DFT results

When GeO (Cmc2<sub>1</sub>) is calculated with DFT (LDA), the average volume per atom is 13.7 Å³/atom.
We ran DFT-r2SCAN on TaW<sub>3</sub>N<sub>4</sub> (Amm2) (-1% equibiaxial strain in (001)) and found that its average volume per atom is 10.2 Å³/atom.
We ran rigid-ion Morse (force field) on Mg<sub>2</sub>ZrTiO<sub>6</sub> (P4/mmm) and found that its average volume per atom is 12.5 Å³/atom.
We ran r2SCAN+D3(BJ) on MgSnO<sub>2</sub> (Imma) (uniaxially strained by -3.6% along [010]) (remark: doubtful) and found that its average electron effective mass is 1.04 m_0.
When LaAl<sub>2</sub>Ge<sub>2</sub> (P-3m1) (-0.75% equibiaxial strain in (0001)) is calculated with DFT-PBEsol, the density of states N(E) averaged over approximately E<sub>F</sub> ± 0.2 eV is 0.377 states/eV per atom, the E<sub>strain</sub> is 0.915 meV per atom and the ⟨σ<sub>∥</sub>⟩ (tension positive) is -0.881 GPa.
When Al<sub>3</sub>AsSb<sub>2</sub> (P3m1) (+1.5% equibiaxial strain in (11-20)) is calculated with DFT-PBE, the out-of-plane strain ε<sub>⊥</sub> for the (11-20) orientation is -0.833 %.
We ran DFT (LDA) on MnS (P6<sub>3</sub>/mmc) (external pressure of 6 GPa) and found that its density of states at the Fermi energy is 0.330 states/eV per atom and its maximum atom-resolved spin moment is 2.916 Bohr magnetons. Measurements on MnS (Fm-3m) at ambient pressure find an ordered moment of 4.54 μB (powder, for Mn, 4.2 K, neutron diffraction).
We ran DFT-PBE on V4AlC3 MAX phase (P63/mmc) and found that its unit-cell edge length a is 2.922 Å and its c-axis lattice parameter is 22.79 Å. In experiments on it, a = 2.93, c = 22.74 Å.
We ran PBEsol+D3 on trigonal Se (P3221) (+0.8% biaxial strain in the (0001) plane) and found that its average volume per atom is 23.9 Å³/atom. When unstrained Se (P3221) is measured, the volume is 27.10 Å³/atom (diffraction).
We ran DFT-PBEsol on ordered GaP<sub>0.5</sub>Sb<sub>0.5</sub> (Ima2) and found that its E − E(R3m ordering) is -5.983 meV per atom.
When Pd<sub>5</sub>PtGeSi<sub>2</sub> (Amm2) is calculated with BLYP, the density of states N(E) averaged over approximately E<sub>F</sub> ± 0.2 eV is 0.232 states/eV per atom.
When Ga<sub>2</sub>BP<sub>3</sub> (P3m1) is calculated with DFT-HSE06, the calculated lowest direct band-gap energy E<sub>dir</sub> is 1.704 eV.
When baddeleyite-type TiO<sub>2</sub> (P2<sub>1</sub>/c) (external pressure of 4 GPa) is calculated with DFT-PBEsol (remark: doubtful), the hole eff. mass (directional harmonic avg.) is 2.339 m_0. As measured, TiO2 (anatase, I41/amd) at ambient pressure has a hole mass of 0.8 m_e.
When MnCoPt (I4mm) (+1.5% equibiaxial strain in (100)) is calculated with DFT-PBEsol, the calculated bandgap is 0.00 eV.
When Pb2SnTiO6 (P4mm) (-2% biaxial strain in the (001) plane) is calculated with DFT-PBEsol, the E<sub>strain</sub> is 6.801 meV per atom and the ⟨σ<sub>∥</sub>⟩ (tension positive) is -3.474 GPa.
We ran DFT-PBEsol on Sc<sub>6</sub>GaN<sub>7</sub> (Immm) (under biaxial strain of +1% in the (001) plane, other dimensions fixed) and found that its E<sub>strain</sub> is 3.354 meV per atom and its ⟨σ<sub>∥</sub>⟩ (tension positive) is 5.096 GPa.
When InCrO<sub>3</sub> (Pnma) is calculated with DFT-r2SCAN (remark: not the ground state; doubtful: it includes the strain energy of another functional's geometry), the formation energy is -2.09 eV atom⁻¹.
When fluorite-type PtGa<sub>2</sub> (Fm-3m) is calculated with DFT-PBE, the average volume per atom is 18.1 Å³/atom. When it is measured, the volume is 17.21 Å³/atom (diffraction).
We ran MACE-MPA-0+D3(BJ) (machine-learned potential) on InNbC<sub>2</sub> (P6<sub>3</sub>mc) and found that its VRH shear modulus G is 37.09 GPa, its modulus of elasticity (Hill average) is 100.5 GPa, its second-order elastic constant C<sub>11</sub> is 183.8 GPa, its second-order elastic constant C<sub>12</sub> is 91.53 GPa, its second-order elastic constant C<sub>13</sub> is 79.33 GPa and its second-order elastic constant C<sub>33</sub> is 168.1 GPa.
When Li<sub>6</sub>F<sub>5</sub>Br (P2/m) (external pressure of 4 GPa) is calculated with DFT-PBE, the average electron effective mass is 0.80 m_0.
We ran MACE-MPA-0 (machine-learned potential) on YScIn<sub>2</sub>O<sub>6</sub> (P-3m1) (remark: without LO-TO splitting) and found that its highest Γ-point phonon frequency is 599 cm^-1.
When β-ReCl<sub>4</sub> (uniaxial strain ∥ [001]: +2%, transverse dimensions constant) is calculated with PBE+D3(BJ), the E<sub>strain</sub> is 0.235 meV per atom and the uniaxial normal stress (compression negative) is 0.366 GPa.
We ran MACE-MPA-0+D3(BJ) (machine-learned potential) on CsRbPt<sub>3</sub>S<sub>4</sub> (Cmmm) and found that its formation energy is -0.78 eV atom⁻¹.
We ran DFT-PBE on LaCr<sub>2</sub>BO<sub>6</sub> (R32) (shear strain of +2.25% between the [1-100] and [0001] directions) and found that its maximum atom-resolved spin moment is 2.546 Bohr magnetons, its E<sub>strain</sub> is 0.526 meV per atom and its shearing stress (τ) is 0.705 GPa.